Calculated properties

Crystal & Symmetry & System & lab value & Theory & Remark & Result \\
\hline
rhombohedral Sn$_{8}$S$_{3}$Se$_{4}$Te & No. 160 & - & - & HSE & - & calculated E$_{gap}$ 0.3 eV \\
cotunnite hafnium oxide & No. 62 & biaxial ε$_{∥}$ = +1.2%, (001) plane & unstrained HfO2 (monoclinic, P21/c): smallest direct gap = 5.61 eV (powder, 300 K, diffuse reflectance) & RS-DDH & - & calculated min. direct gap 5.190 eV \\
rhombohedral BaPbI & No. 166 & uniaxially strained by +2% along [11$\bar{2}$0] & - & rVV10 & - & strain energy per atom 1.037 meV/atom; uniaxial stress σ (positive in tension) 0.375 GPa \\
monoclinic GeSiN$_{2}$O & No. 8 & biaxial ε$_{∥}$ = +1%, (001) plane & - & HSE06+BSE & - & exciton binding energy (lowest direct state) 0.512 eV; energy of the lowest optically active exciton 4.884 eV; refractive index at λ = 589 nm from the Bethe–Salpeter equation 1.999 \\
orthorhombic LaYRu$_{2}$Co$_{2}$B$_{4}$ & No. 21 & uniaxially strained by -0.75% along [100] & - & CHGNet 0.3.0 (machine-learned potential) & - & average volume per atom 14 Å3/atom \\
rhombohedral Au$_{3}$Ag$_{2}$Sn & No. 155 & - & - & GGA-PBEsol & - & resistivity ρ at 300 K 14 μΩ-cm \\
triclinic Be$_{2}$ZnCd$_{3}$Te$_{6}$ & No. 1 & - & - & r²SCAN & - & average volume per atom 29 Å3/atom \\
orthorhombic Al$_{2}$Ga$_{3}$N$_{3}$O$_{3}$ & No. 25 & - & - & r²SCAN & - & mass density 4.483 g/cm3; average distance from each atom to its closest neighbor 1.817 Å; a 3.123 Å; lattice constant b 9.486 Å; lattice parameter c 4.416 Å; mean interatomic distance between aluminum and its 4 nearest neighbouring atoms 1.854 Å \\
orthorhombic Cd$_{2}$HgSnS$_{4}$ & No. 25 & - & - & GGA-PBEsol & doubtful & electron effective mass m* 0.44 m_0 \\
Ti2Pt2SnSi & P-4m2 & - & - & GGA-PBEsol & doubtful & static dielectric constant 25 \\
monoclinic Cd$_{3}$ZnSe$_{3}$Te & No. 6 & biaxial ε$_{∥}$ = -0.8%, (010) plane & - & r²SCAN & - & lowest zone-centre optic mode frequency (negative when imaginary) 34.36 cm-1 \\
hexagonal thallium (Tl) & No. 194 & - & volume = 28.57 Å³/atom (297 K, diffraction) & BLYP & - & average volume per atom 36 Å3/atom \\
MgY2O4 & Cmcm & - & - & HSE & - & calculated min. direct gap 5.013 eV \\
monoclinic K$_{2}$CaSnO$_{4}$ & No. 10 & - & - & optB88-vdW & doubtful & hole effective mass (harmonic mean over directions) 1.298 m_0 \\
Sn2MoS2Se4 & P-3m1 & - & - & r2SCAN+rVV10 & - & lowest zone-centre optic mode frequency (negative when imaginary) 19.39 cm-1 \\
orthorhombic SrCuNiZn$_{2}$ & No. 63 & using the SrNiAuZn$_{2}$ cell parameters & - & r²SCAN & - & average distance from each atom to its closest neighbor 2.645 Å; mean bond length between the Cu site and its 5 nearest neighbours 2.589 Å \\
La3As2Sb & P-3m1 & - & - & MACE-MPA-0 (machine-learned potential) & - & incompressibility 57 GPa \\
orthorhombic GaAl$_{4}$NAs$_{4}$ & No. 44 & 6 GPa & - & r²SCAN & without LO-TO splitting & ω$_{max}$(Γ) 733 cm-1 \\
tetragonal CdZnSe$_{2}$ & No. 115 & biaxial ε$_{∥}$ = +2%, (001) plane & unstrained CdZnSe2 (alloy, F-43m): band gap = 2.1 eV (experimental value quoted from Adachi's 2009 compilation) & GGA-PBEsol & - & calculated E$_{gap}$ 0.7 eV \\
BeMgCd2Te4 & P-42m & +1.6% biaxial strain in the (001) plane & - & GGA-PBEsol & without LO-TO splitting & ω$_{max}$(Γ) 404 cm-1 \\
cinnabar-type mercury telluride & - & +1.2% shear deformation between [11$\bar{2}$0] and [0001] & - & MACE-MPA-0 (machine-learned potential) & - & strain energy per atom 0.197 meV/atom; σ$_{shear}$ 0.158 GPa \\
cubic Li$_{3}$VSe$_{4}$ & No. 215 & - & - & M11-L & - & hole effective mass (harmonic mean over directions) 1.833 m_0 \\
orthorhombic MgTiZnGa & No. 47 & - & - & PET-MAD-S 1.6 (machine-learned potential) & - & incompressibility 84 GPa \\
tetragonal Hf$_{4}$NiGe & No. 97 & - & - & GGA-PBEsol & doubtful: the average over energy may be far from the value at the Fermi level itself, and can even change the other way & electronic density of states near the Fermi level (within about 0.2 eV) 1.149 states/eV per atom \\
Zr4Ag3In & P4/mmm & - & - & optB88-vdW & - & ΔE$_{f}$ -0.1 eV/atom \\
cubic copper(II) sulfide (CuS) & No. 225 & - & - & PET-MAD-S 1.6 (machine-learned potential) & - & highest Γ-point phonon frequency of the simulation cell 297.4 cm-1 \\
monoclinic Sc$_{6}$Cr$_{2}$InS$_{3}$ & No. 12 & - & - & HSE & not the ground state & magnetic moment 0.7 μB per atom \\
tetragonal BaWS$_{4}$ & No. 141 & - & - & vdW-DF3-opt1 & - & hole effective mass (harmonic mean over directions) 2.254 m_0 \\
cubic MgHfIrGa & No. 216 & - & - & GGA-PBEsol & - & electron effective mass m* 1.41 m_0 \\
Ti2Mg & I4/mmm & - & - & HISS & - & electronic density of states near the Fermi level (within about 0.2 eV) 0.327 states/eV per atom; average electron speed at the Fermi level 3.560 10⁵ m/s \\
tetragonal Pb$_{2}$TiNbO$_{6}$ & No. 123 & biaxial ε$_{∥}$ = +2%, (001) plane & - & HISS & - & lowest zone-centre optic mode frequency (negative when imaginary) -69.98 cm-1 \\
RhNi2Ag3 & P4/mmm & - & - & GGA-PBEsol & - & ΔE$_{f}$ 0.3 eV/atom \\